PBEsol predicts that neutral interstitial B in CoAu$_{3}$ in Pm-3m (32-atom supercell, Co-rich conditions) (remark: doubtful) has an energy of formation of 0.23 eV. PBE+D3 gives zinc blende mercuric sulfide an average volume per atom of 25.9 Å3/atom. As measured, it has a volume of 25.05 Å³/atom (diffraction). PET-MAD-S 1.6 (machine-learned potential) gives YAlIn$_{2}$ in P4/mmm a Voigt–Reuss–Hill shear modulus of 38.17 GPa, a VRH Young's modulus of 94.82 GPa, an YAl$_{3}$–YIn$_{3}$ mixing energy (Pm-3m endmembers as reference) of 31.62 meV/atom, a ν (Hill average) of 0.242, an aggregate compressional wave velocity V$_{P}$ of 4.207 km/s and a polycrystalline transverse sound velocity of 2.454 km/s. r2SCAN predicts that a neutral vacant Mo site in Ti$_{2}$Mo$_{2}$CN in I-4m2 (30-atom host supercell) has a density of states within about 0.4 eV of the Fermi energy of 0.602 states/eV per atom.